Simulation summary

formula; symmetry; system; theory; remark; result; measured
CoNi3Al4; Im-3m; neutral Ni-on-Al antisite, 32-atom cell; r²SCAN; doubtful; net spin magnetisation per cell 6.117 μ_B; -
orthorhombic tantalum(V) nitride; Cmcm; (001) facet, slab thickness = 15.5 Å; PBE0@PBE; -; E_vac − E_VBM 5.8 eV; Ta3N5 (orthorhombic, Cmcm): ionisation energy = 6.2 eV (nanostructure, UPS)
cubic Laves phase yttrium dialuminide; -; neutral Al vacancy, supercell size: 24 atoms, chemical potential limit: Al-rich; SCAN; doubtful: it includes the strain energy of another functional's geometry; formation energy 2.3 eV; -
hexagonal MgBC; P-6m2; -; GGA-PBEsol; -; "cell length a 2.846 Å; c-axis lattice parameter 3.703 Å"; -
VWO5; Pmma; -; SevenNet-l3i5 (machine-learned potential); -; highest Γ-point phonon frequency of the simulation cell 921.7 cm⁻¹; -
monoclinic YScTa2O8; P2; -; SevenNet-0+D3(BJ) (machine-learned potential); -; atomic volume 12 A^3/atom; -
tetragonal strontium hafnate; -; (100) facet, slab thickness = 11.4 Å; vdW-DF-C09; doubtful: it includes the strain energy of another functional's geometry; specific surface energy 1.6 J m⁻²; -
rhombohedral ordered AlP0.8As0.2; R3m; substitutional C impurity at the P site (site 1 of 4), 1 of 12 replaced; GGA-PBE; doubtful; ΔE_sub 2.4 eV; -